Simulation summary

ZnTe (P6422) | vdW-DF2 | VRH shear modulus G 19.27 GPa | E_Hill 48.68 GPa | elastic stiffness constant C11 59.15 GPa | elastic stiffness constant C12 16.39 GPa | elastic stiffness constant C13 22.80 GPa | elastic stiffness constant C33 67.72 GPa [measured: ZnTe (F-43m): shear modulus = 23.4 GPa; ZnTe (zincblende, F-43m): Young's modulus = 64 GPa (isotropic polycrystal average)]
tetragonal MoTi4N5 (I4/mmm) | MACE-MPA-0 (machine-learned potential) | VRH shear modulus G 131.0 GPa | E_Hill 339.1 GPa | elastic stiffness constant C11 461.4 GPa | elastic stiffness constant C12 254.7 GPa | elastic stiffness constant C13 135.6 GPa | elastic stiffness constant C33 501.8 GPa
orthorhombic Zn3IrZr4 (Pmmm) | PET-MAD-S 1.6 (machine-learned potential) (remark: doubtful: it relaxed to a cell whose proportions differ from the given one's by over 8%) | VRH shear modulus G 19.80 GPa | E_Hill 56.28 GPa | Poisson's ratio νH in the Hill approximation 0.421 | longitudinal wave velocity of the polycrystalline aggregate 4.107 km/s | vt (polycrystal) 1.515 km/s | ΘD (elastic) 194.9 K
orthorhombic In4AlPBi4 (Imm2) | PET-OMAD-S (machine-learned potential) | VRH shear modulus G 15.40 GPa | E_Hill 40.90 GPa | Poisson's ratio νH in the Hill approximation 0.328 | longitudinal wave velocity of the polycrystalline aggregate 2.995 km/s | vt (polycrystal) 1.516 km/s | ΘD (elastic) 156.9 K